{"compound": "TaCO4", "space_group": "R-3m", "method": "r2SCAN+rVV10", "formation energy [eV/atom]": -2.3}
{"compound": "CoSnNbO6", "space_group": "P-31m", "method": "r2SCAN+U+rVV10", "density [g/cm³]": 6.41, "energy above competing phases [meV/atom]": 127}
{"compound": "CrB2", "space_group": "R-3m", "method": "r²SCAN", "density [g/cm³]": 5.23, "energy above competing phases [meV/atom]": 16, "cohesive energy [eV/atom]": 5.62, "states at Fermi level [per eV per atom]": 0.35, "measured": "CrB2 (P6/mmm): density = 5.22 g/cm³ (pycnometry)"}
{"compound": "In2GeTe4", "space_group": "P-3", "method": "r2SCAN+rVV10", "density [g/cm³]": 5.87, "energy above competing phases [meV/atom]": 19, "cohesive energy [eV/atom]": 3.07}
{"compound": "body-centered tetragonal ZnO", "method": "r²SCAN", "formation energy [eV/atom]": -1.6, "measured": "ZnO (zincite, P63mc): formation enthalpy = -348 kJ/mol (298 K)"}
{"compound": "AlMgSr2N3", "space_group": "Cm, No. 8", "method": "r²SCAN", "calculated least direct gap [eV]": 2.26}
{"compound": "Cu7O3", "space_group": "C2/m, No. 12", "method": "r²SCAN", "formation energy [eV/atom]": -0.4}
{"compound": "Be3Mn", "space_group": "R-3m, No. 166", "method": "r²SCAN", "calculated band gap [eV]": 0.0}
{"compound": "TiTeF8", "space_group": "P21/c, No. 14", "method": "r2SCAN+rVV10", "magnetic moment [μB/atom]": 0.0}
{"compound": "Nb2RuO6", "space_group": "P21, No. 4", "method": "r²SCAN", "magnetic moment [μB/atom]": 0.0}
{"compound": "Co3O4", "space_group": "Fd-3m", "method": "r2SCAN+U", "volume [Å³/atom]": 9, "measured": "volume = 9.43 Å³/atom (296 K, diffraction)"}
{"compound": "Zn11Y", "space_group": "Pm-3m, No. 221", "method": "PBEsol", "bulk modulus [GPa]": 94}